Simulation summary

crystal  symmetry  case  functional  remark  result  measured
Cs$_{2}$K$_{2}$ZnBi$_{2}$  #166  -  SevenNet-0 (machine-learned potential)  -  V/N 53.3 Å³/atom  -
Y3InCu4O8  R-3m  -  DFT (PBEsol)  -  ⟨ε$_{∞}$⟩ 5.194; average lattice thermal conductivity at room temperature 7.340 W/(m·K); κ$_{ph}$(300 K) perpendicular to the c axis 6.789 W/(m·K); c-axis κ$_{lat}$ at room temperature 8.442 W/(m·K); direction-averaged lattice contribution to the thermal conductivity at room temperature with every element isotopically pure 7.404 W/(m·K); orientationally averaged refractive index in the long-wavelength limit 2.279  -
BaSrLa2Zn4Si4  C2/m  -  r²SCAN+SOC  -  V/N 23.9 Å³/atom  -
Hf$_{2}$Ti$_{3}$NbN$_{6}$  #164  -  WC  -  theoretical electronic band gap 0.00 eV  -
ZrNiSi$_{2}$  #129  -  PET-OMat-S (machine-learned potential)  -  frequency of the lowest Γ-point optical mode (negative values denote imaginary frequencies) 144.4 cm⁻¹  -
SiGe  #38  [100], [001] shear strain component = +1.5%  PET-MAD-S 1.6 (machine-learned potential)  without LO-TO splitting  highest phonon wavenumber at q = 0 (without LO–TO splitting) 476 cm⁻¹  Si0.5Ge0.5 (diamond-type random alloy, Fd-3m): highest zone-centre phonon 490 cm⁻¹ (film, 300 K, Raman scattering)
NbPtCu$_{4}$  #216  -  r2SCAN meta-GGA  -  length of lattice vector a 6.756 angstrom; density ρ 11.68 g cm⁻³; average nearest-neighbor distance 2.524 angstrom; minimum distance from Pt to its nearest neighbors 2.800 angstrom; distance from platinum to the furthest atom in its first coordination sphere 2.925 angstrom  -
MnRe$_{3}$Ga$_{4}$Si$_{4}$  #107  +1.5% axial strain in the [110] direction  r2SCAN meta-GGA  without LO-TO splitting  highest phonon wavenumber at q = 0 (without LO–TO splitting) 448 cm⁻¹  -
sphalerite-type cadmium(II) telluride  -  +1.5% axial strain in the [110] direction  HSE06 hybrid DFT  -  theoretical electronic band gap 1.46 eV  unstrained CdTe (sphalerite, F-43m): band gap 1.5 eV (at Γ)
HfTi$_{2}$SiO$_{8}$  #35  at 6 GPa  r2SCAN meta-GGA  -  V/N 10.0 Å³/atom  -
Li$_{3}$CoO$_{4}$  #65  -  SevenNet-l3i5 (machine-learned potential)  not the ground state  bulk modulus K 79 GPa  -
1T-platinum disulphide  -  [1-100], [0001] shear strain component = +2.25%  M05-2X  -  theoretical smallest valence-to-conduction band gap at the same k-point 3.728 eV  -
Au2GeS3  Cc  -  DFT (PBEsol)  -  elastic-constant Debye temperature T$_{D}$ 165.6 K  -
Hf$_{4}$PdAg  #65  -  r²SCAN+SOC  -  E$_{form}$ -0.30 eV/atom  -
NaLiPdF$_{6}$  #149  -  DFT (PBEsol)  -  shear modulus (VRH average) 16.68 GPa; Young's modulus (Voigt–Reuss–Hill average) 42.70 GPa; stiffness matrix element C11 64.24 GPa; stiffness matrix element C12 25.21 GPa; stiffness matrix element C13 21.05 GPa  -
Hf$_{3}$ZrPd$_{2}$  #99  -  vdW-DF-cx  -  density of states within about 0.4 eV of the Fermi energy 0.699 states/eV per atom  -